First-principles data

SiGe$_7$ (#25), biaxially strained by -1% in the (100) plane by PBE0 => theoretical energy gap 1.33 eV
Ca4PNbS8 (C2/m) by DFT (PBE) => G$_{VRH}$ 26.21 GPa, isotropic Young's modulus in the Voigt–Reuss–Hill (VRH) scheme 67.72 GPa
SiGe (#194) by DFT (PBE) => longitudinal wave velocity of the polycrystalline aggregate 4.877 km/s, transverse elastic wave velocity in the polycrystal 2.419 km/s, θ$_D$ from elastic constants 306.1 K
Zn$_2$SeTe (#156), uniaxial strain ε = +2% along [0001] by DFT (PBE) => average transverse strain -0.422 %
HfW4C5 (R-3m) by DFT (LDA) => theoretical energy gap 0.00 eV
ZnLiN (#215) by revPBE+D3(BJ) => heat of formation -0.30 eV/atom; vs measured: ZnLiN (F-43m): formation enthalpy = -137 kJ/mol (powder, high-temperature oxide melt drop solution calorimetry)
Nb$_6$TaN$_7$ (#148) by DFT (r2SCAN) (remark: doubtful: it includes the strain energy of another functional's geometry) => heat of formation -1.11 eV/atom
VCr2N3 (P-6m2) by SevenNet-0 (machine-learned potential) => heat of formation -0.68 eV/atom
AuAgCs$_2$I$_3$Cl$_3$ (#38), Amm2 configuration, 67% heteroatomic pairs by r2SCAN0 (remark: doubtful: it includes the strain energy of another functional's geometry) => energy relative to the ordered Fmm2 structure 5.882 meV per atom
Cd$_3$B$_2$Pb$_3$C$_2$ (#187) by PET-OMAD-S (machine-learned potential) => elastic stiffness c44 22.49 GPa, Voigt-Reuss-Hill Poisson ratio ν$_{VRH}$ 0.352, longitudinal wave velocity of the polycrystalline aggregate 3.421 km/s, transverse elastic wave velocity in the polycrystal 1.635 km/s, θ$_D$ from elastic constants 204.7 K
InAu$_2$ (#194) by DFT (PBEsol) => ρ 15.10 g/cm³, ⟨d$_{NN}$⟩ 2.783 Å, a-axis length 4.766 Å, length of lattice vector c 5.690 Å, avg. 1NN shell distance (Au site) 3.016 Å
CsCl-type RbBr (#221) by DFT (PBEsol) => effective mass of electrons 0.31 mₑ
α-Ga2O3 (R-3c), at 2 GPa by DFT (PBEsol) => volume per atom 9.6 Å³/atom; vs measured: Ga2O3 (C2/m) at ambient pressure: volume = 10.44 Å³/atom (273 K, diffraction)
Al$_2$NiCo (#123) by DFT (PBEsol) => average DOS within approximately ±0.2 eV of the Fermi level 0.549 states/eV per atom, average band velocity magnitude at E$_F$ 3.898 10⁵ m/s
zincblende MgSe by DFT (PBEsol) => heat of formation -1.21 eV/atom; vs measured: MgSe (NaCl type (B1), Fm-3m): formation enthalpy = -272 kJ/mol (298 K)
SnCu$_2$Ag (#187), biaxially strained by -0.8% in the (0001) plane by DFT (r2SCAN) => strain along the (0001) plane normal 0.681 %
CoW (#187) by SCAN => average DOS within approximately ±0.2 eV of the Fermi level 0.871 states/eV per atom, average band velocity magnitude at E$_F$ 3.970 10⁵ m/s, spin polarization near E$_F$ -17.07 %, maximum spin magnetic moment on a single atom 1.065 μ_B
GaIn$_2$N$_2$As (#156), uniaxial strain ε = -1% along [0001] by PBE+D3 => volume per atom 18.1 Å³/atom
CdSnSe$_2$, ultrathin sheet by DFT (r2SCAN) (remark: doubtful) => ionization potential 5.71 eV
ScAlO3 (R32), at 4 GPa by DFT (PBEsol) (remark: doubtful) => effective mass of electrons 1.79 mₑ
Ti$_2$SiGe (#12) by PET-OMAD-S (machine-learned potential) (remark: without LO-TO splitting) => ω$_{max}$(Γ) 350 cm^-1
InGaO2, sheet by HSE06@PBE => theoretical energy gap 1.40 eV
Pt$_2$GeSi (#11), biaxially strained by +1.5% in the (010) plane by SevenNet-0 (machine-learned potential) => total energy per atom referenced to zero strain 1.439 meV per atom, ⟨σ$_∥$⟩ (tension positive) 1.004 GPa
GeSe, ultrathin sheet, biaxial strain ε$_∥$ = +0.8% by DFT (LDA) => CBM depth below vacuum 3.64 eV